Simulation summary

- tetragonal zirconium trialuminide: PET-OMATPES (a learned potential that was trained on r2SCAN), at its own relaxed structure and not DFT's energy of formation -0.52 eV/atom; vs measured: formation enthalpy = -206.4 kJ/mol (D023 tetragonal (tI16), 298 K, solution calorimetry in liquid Al)
- α-NiS (P63/mmc): HSEsol spin moment of Ni 1.41 μB; vs measured: ordered moment = 1.66 μB (NiAs type, for Ni, 4.2 K, neutron diffraction)
- Ta (tantalum metal) (Im-3m): r2SCAN meta-GGA elastic constant C33 275 GPa, elastic constant C44 76.7 GPa, elastic constant C66 76.7 GPa; vs measured: C44 = 82 GPa (single crystal, 300 K)
- Ta4AlC3 (P63/mmc): PBEsol, harmonic, on the crystal relaxed again in that (remark: without LO-TO splitting) top optical phonon 692 cm-1; vs measured: highest zone-centre phonon = 685 cm⁻¹ (α, highest Raman-active mode, E1g, Raman spectroscopy)
- KEuPSe4 (P21/m), on the r2SCAN+rVV10 structure: r2SCAN0 calculated least direct gap 2.59 eV; vs measured: band gap = 1.88 eV
- Zn2Te3O8 (C2/c): PBE0 lattice constant a 12.840 Å, lattice constant b 5.208 Å, lattice constant c 11.939 Å, cell angle β 99.90 degrees; vs measured: a = 12.681, b = 5.2, c = 11.786 Å (single crystal, single-crystal X-ray diffraction, on the paper's own axes)
- C15 ZrMo2 (Fd-3m): GGA-PBE volume 18.4 Å³/atom; vs measured: volume = 18.20 Å³/atom (diffraction)
- rutile manganese difluoride: OFR2 lattice constant a 4.838 Å, lattice constant c 3.281 Å; vs measured: a = 4.873, c = 3.31 Å (tetragonal, distorted rutile)
- V (Im-3m): DFT-LDA lattice constant a 2.926 Å; vs measured: a = 3.02 Å (cubic)
- A15 Ti3Ir (Pm-3n): vdW-DF-cx volume 15.2 Å³/atom; vs measured: volume = 15.71 Å³/atom (diffraction)
- Cs (Fm-3m): BLYP longitudinal speed of sound 1.13 km/s, transverse speed of sound 0.534 km/s, Debye temperature 35.4 K; vs measured: Cs (Im-3m): transverse speed of sound = 590 m/s (295 K), Debye temperature = 40 K (0 K); Cs (bcc, Im-3m): longitudinal speed of sound = 1090 m/s (293 K)
- InSb (indium(III) antimonide): r2SCAN0 Debye temperature 218 K; vs measured: Debye temperature = 205 K
- δ-tantalum mononitride: GGA-PBE volume 10.8 Å³/atom; vs measured: TaN (P6/mmm): volume = 11.28 Å³/atom (diffraction)
- B2 HfRu (Pm-3m): RPBE lattice constant a 3.269 Å; vs measured: a = 3.233 Å (diffraction)
- orthorhombic lanthanum rhodate: r2SCANh lattice constant a 5.711 Å, lattice constant b 7.888 Å, lattice constant c 5.516 Å; vs measured: a = 5.7, b = 7.897, c = 5.524 Å (294 K, diffraction, on the paper's own axes)
- NiSO4·H2O (C2/c): revPBE+D3 (remark: D3 may have made this false) energy of formation -1.08 eV/atom